r²SCAN predicts that orthorhombic ZrNiGe (Pnma) (+1% [010] uniaxial strain) has a maximum distance from Zr to its first-shell neighbors of 3.462 angstrom and a mean ε_trans of -0.337 %.

HSE06+D3(BJ) gives monoclinic Sb2O3 (antimony sesquioxide) (P21/m) (under 6 GPa pressure) a calculated minimum vertical band gap of 3.264 eV. Experiment gives Sb2O3 (Pccn) at ambient pressure a band gap of 3.32 eV (powder, UV-Vis diffuse reflectance).

HSE06 gives orthorhombic UFeS3 (Cmcm) (+1.6% [001] uniaxial strain) a magnetization M of 0.40 μB/atom.

Stillinger-Weber (force field) gives zincblende zinc monoselenide a bulk modulus K of 63 GPa. Measurements on it find a bulk modulus of 62 GPa (zincblende, ultrasonic).

MACE-MPA-0 (machine-learned potential) predicts that monoclinic MgV5O12 (C2) (+2% [100] uniaxial strain, lateral dimensions fixed) has an E_strain of 1.209 meV per atom and a stress along the uniaxial loading direction (positive for tension) of 1.355 GPa.

r²SCAN+rVV10 gives 2H-tungsten(IV) telluride (-1.5% [11-20] uniaxial strain) a median ħω of optical transitions of 3.682 eV, an E_strain of 2.536 meV per atom and a stress along the uniaxial loading direction (positive for tension) of -2.094 GPa.

r²SCAN gives monoclinic FeCo4Ga (C2/m) a DOS within ~0.2 eV of EF of 0.673 states/eV per atom, a DOS spin polarization near EF of -56.95 % and a maximum spin magnetic moment on a single atom of 2.899 μ_B.

SCAN predicts that MgTi2Ga (I-4m2) has a DOS within ~0.2 eV of EF of 1.209 states/eV per atom and a ⟨vF⟩ of 1.827 10⁵ m/s.

OFR2 gives orthorhombic Sc2AgZn (Cmcm) a DOS within ~0.2 eV of EF of 0.741 states/eV per atom.

LAK gives CH7N7O4 (Pc) (at 2 GPa) an effective mass of electrons of 4.05 m0.

PBEsol predicts that tetragonal ordered HfGe0.5Si0.5O4 (I-4) (+0.5% isotropic strain within the (001) plane) has a mean atomic volume of 10.0 A^3/atom.

TASK gives cubic UCo4Sn (F-43m) (+1% [111] uniaxial strain) a DOS within ~0.2 eV of EF of 1.056 states/eV per atom.